Within vdW-DF2, Fe_Si (site 3 of 3) in 6H-carborundum (1 in 24) is found to have a computed maximum gap around the Fermi energy of 0.649 eV and a computed electronic gap between occupied and empty levels of 0.649 eV. When undoped SiC (6H, P63mc) is measured, the band gap is 3.0 eV (UV-Vis-NIR transmission).
Within B3PW91, potassium lithium tantalum oxide (KLi3Ta4O12) (Im-3) is found to have a computed maximum gap around the Fermi energy of 4.764 eV and a computed electronic gap between occupied and empty levels of 4.764 eV.
Ge_Ta in trirutile zinc tantalate (1 in 8) was studied in OFR2, where its computed maximum gap around the Fermi energy equals 2.903 eV and its computed electronic gap between occupied and empty levels equals 0.000 eV. Experimentally, undoped ZnTa2O6 (Pbcn) has a band gap of 4.36 eV.
NaSe2 (disodium tetraselenide) (I-42d) was studied in LDA, where its computed maximum gap around the Fermi energy equals 1.150 eV and its computed electronic gap between occupied and empty levels equals 1.150 eV.
Hg substituting for Al in RuAl2 (I4/mmm) (1 in 18) was studied in HSE06, where its computed maximum gap around the Fermi energy equals 0.225 eV and its computed electronic gap between occupied and empty levels equals 0.000 eV. Experimentally, undoped RuAl2 (Fddd) has a band gap of 0.3 eV (polycrystal, 95% dense, Arrhenius fit of resistivity above 500 K).
Within r²SCAN, V_S× (site 4 of 4) in a sheet of ScPS4 (scandium thiophosphate) (36-atom cell) is found to have a computed maximum gap around the Fermi energy of 1.847 eV and a computed electronic gap between occupied and empty levels of 1.847 eV.
Nb_In in wurtzite indium monoarsenide (P63mc) (1 in 18) was studied in HSE06 (remark: doubtful), where its computed maximum gap around the Fermi energy equals 0.316 eV and its net spin magnetisation per cell equals 2 μ_B. In experiments on InAs (wurtzite, P63mc), the band gap is 0.48 eV (nanostructure, 10 K, polarized photocurrent spectroscopy).
Within AK13, Br_P in chalcopyrite magnesium silicon diphosphide (1 in 32) is found to have a computed maximum gap around the Fermi energy of 1.899 eV and a computed electronic gap between occupied and empty levels of 0.710 eV. Experiment gives undoped MgSiP2 (chalcopyrite, I-42d) a band gap of 2.34 eV (UV-vis-NIR transmittance).
V_Zr× (site 1 of 2) in ZrO2 (zirconium(IV) oxide) (C2/m) (36-atom cell) was studied in HISS, where its computed maximum gap around the Fermi energy equals 2.505 eV, its computed electronic gap between occupied and empty levels equals 1.702 eV, its net spin magnetisation per cell equals 4 μ_B and its largest on-site spin moment equals 0.926 μ_B. Experimentally, undoped ZrO2 (phase not stated) has a band gap of 5.8 eV.
Pb6S2SeTe3 (C2) was studied in optB86b-vdW, where its computed maximum gap around the Fermi energy equals 0.500 eV and its computed electronic gap between occupied and empty levels equals 0.500 eV.
P_S (site 2 of 5) in ordered Mg0.2Cd0.8S (Cm) (1 in 15) was studied in DD-r²SCANH (remark: doubtful), where its computed maximum gap around the Fermi energy equals 1.708 eV and its net spin magnetisation per cell equals 1 μ_B.
Within r²SCAN, V_O× in AsO6Sr2Y (R-3) (30-atom cell) is found to have a computed maximum gap around the Fermi energy of 2.992 eV and a computed electronic gap between occupied and empty levels of 2.992 eV.
Within HSE06, Re_Zn in cubic zinc monosulfide (12.5% Re) is found to have a computed maximum gap around the Fermi energy of 1.221 eV, a computed electronic gap between occupied and empty levels of 0.000 eV, a net spin magnetisation per cell of 1 μ_B and a largest on-site spin moment of 0.669 μ_B. Experiment gives undoped ZnS (zincblende, F-43m) a band gap of 3.54 eV (300 K, direct).
beta-copper tetraborate was studied in DD-RSH-CAM (remark: doubtful), where its computed maximum gap around the Fermi energy equals 9.108 eV.
Within HSE06, V_Al× (site 2 of 3) in indium gallium aluminum phosphide (InGa3Al3P7) (R3m) (42-atom cell) is found to have a computed maximum gap around the Fermi energy of 0.966 eV, a computed electronic gap between occupied and empty levels of 0.074 eV, a net spin magnetisation per cell of 3 μ_B and a largest on-site spin moment of 0.427 μ_B.
As substituting for S (site 2 of 6) in Pb3Cd5S6Te2 (Cm) (1 in 12) was studied in HSE06, where its computed maximum gap around the Fermi energy equals 1.115 eV and its computed electronic gap between occupied and empty levels equals 0.000 eV.